DFT results

Ag1 Pt6 Sc1 (space group No. 123), +0.8% (001) biaxial strain / r²SCAN / average DOS within approximately ±0.2 eV of the Fermi level 0.922 states/eV per atom / strain energy per atom 1.652 meV/atom / ⟨σ_∥⟩ (tension positive) 2.055 GPa
orthorhombic inverse perovskite Sr3SiO / GGA-PBEsol / calculated direct gap E_g,dir 0.265 eV [measured: optical gap = 0.84 eV (from a Tauc plot for a direct gap, at room temperature, by diffuse reflectance, on a pressed powder)]
Mo5 Nb1 W4 (space group No. 123), uniaxially strained by +1% along [001] / SCAN+rVV10 (remark: doubtful) / average DOS within approximately ±0.2 eV of the Fermi level 0.574 states/eV per atom
strontium iron niobate (space group No. 12), uniaxially strained by +1.2% along [010] / HISS (remark: not the ground state) / largest on-site spin moment 4.246 μB / strain energy per atom 1.445 meV/atom / σ_uniaxial (tensile > 0) 3.149 GPa
C3 Si2 V1 (space group No. 8) / optB86b-vdW (remark: doubtful: it includes the strain energy of another functional's geometry) / total energy with respect to the Cmc21 configuration with 44% unlike-atom pairs 11.16 meV/atom
Nb4Ag (space group Fmmm) / GGA-PBEsol / average DOS within approximately ±0.2 eV of the Fermi level 0.851 states/eV per atom
Be1 Cd3 Se1 Te3 (space group No. 38) / GGA-PBEsol (remark: doubtful) / low-frequency dielectric constant 11.2
1:2 ordered perovskite barium magnesium tantalum oxide, under 3 GPa pressure / HISS / calculated direct gap E_g,dir 5.915 eV
dipotassium pentaselenide (space group No. 12), under 2 GPa pressure / HSE / distance from selenium to the furthest atom in its first coordination sphere 2.642 angstrom / change in cell volume -8.769 %
S1 Se2 Zn3 (space group No. 156) / r²SCAN / volume per atom 21.7 Å³/atom
Al1 Ga2 N1 Sb2 (space group No. 156) / TPSS (remark: doubtful: it includes the strain energy of another functional's geometry) / formation enthalpy 0.16 eV per atom
Ru1 Si2 (space group No. 71) / GGA-PBEsol / average DOS within approximately ±0.4 eV of the Fermi level 0.222 states/eV per atom